DFT results

Within AM05, Pt₃ZnO₆ (space group No. 65) (remark: doubtful: it includes the strain energy of another functional's geometry) is found to have a ΔHf of -0.74 eV/atom.
Within rVV10, GeSb₂S₂Te₂ (space group No. 160) is found to have an a-axis lattice constant of 4.146 Å, a lattice parameter c of 39.19 Å, a density of 5.428 g cm⁻³ and an average nearest-neighbor distance ⟨dNN⟩ of 2.849 Å.
CdZnW₂O₈ (space group No. 3) (ε_biax = +3% in the (010) plane, all other strains zero) was studied in PBEsol, where its average nearest-neighbor distance ⟨dNN⟩ equals 1.912 Å, its smallest first-neighbour distance of zinc equals 2.076 Å and its maximum first-shell bond length around zinc equals 2.395 Å.
Within PBEsol, Li₂HOI (space group No. 62) is found to have a cell volume per atom of 18.7 Å^3/atom. In the lab, it shows a volume of 19.12 Å³/atom (diffraction).
Within LDA, HfSn₃O₈ (space group No. 121) (under 10 GPa) is found to have a theoretical min. direct gap of 2.273 eV.
Within PBE, Tl₂CO (space group No. 156) is found to have a density of 9.435 g cm⁻³, an average nearest-neighbor distance ⟨dNN⟩ of 2.302 Å, an a-axis lattice constant of 3.834 Å, a lattice parameter c of 6.040 Å and a ⟨d⟩ from the Tl site to its 4 NNs of 2.327 Å.
Within LDA, TaPbS₂ (space group No. 194) (remark: doubtful) is found to have an electronic DOS in a window of about ±0.2 eV centered on the Fermi energy of 0.376 states/eV per atom.
LaFe₂P₂ (space group No. 139) was studied in PBEsol, where its ρλ figure of merit for c-axis transport equals 7.843 10⁻¹⁶ Ω m².
Nb₄TaN₅ (space group No. 166) was studied in PET-OMat-S (machine-learned potential) (remark: without LO-TO splitting), where its highest-frequency Γ mode without LO–TO splitting equals 520 cm-1.
Se (space group P3121) (+3% biaxial strain in the (0001) plane, other dimensions held) was studied in PET-OMat-S+D3(BJ) (machine-learned potential), where its lowest optical phonon frequency at Γ (imaginary shown as negative) equals 104.3 cm-1.
Within HSE06@PBE, Na₃LiNb₄O₁₂ (space group No. 5) (ε_biax = +1.5% in the (001) plane) is found to have a theoretical min. direct gap of 5.786 eV.
vacancy-ordered double perovskite Rb2SnCl6 (space group Fm-3m) (+3% uniaxial strain along [110]) was studied in r²SCAN, where its energy relative to the unstrained structure equals 1.441 meV/atom and its uniaxial normal stress (compression negative) equals 0.490 GPa.
Cu₂Ga₂HfSnO₈ (space group No. 44) was studied in WC, where its electronic DOS in a window of about ±0.4 eV centered on the Fermi energy equals 0.301 states/eV per atom, its spin polarisation of the electronic states near the Fermi level equals -36.89 % and its maximum atom-resolved spin moment equals 0.177 Bohr magnetons.
Within PBEsol, Pb₂TiMoO₆ (space group No. 87) (remark: without LO-TO splitting) is found to have a highest-frequency Γ mode without LO–TO splitting of 735 cm-1.
MgZnSe₂ (space group No. 166) (uniaxial strain ∥ [0001]: +1%) was studied in PBEsol (remark: without LO-TO splitting), where its highest-frequency Γ mode without LO–TO splitting equals 284 cm-1.
Within LDA, KTlTeCl₆ (space group No. 131) (remark: doubtful) is found to have a mh* (harmonic average over directions) of 1.736 mₑ.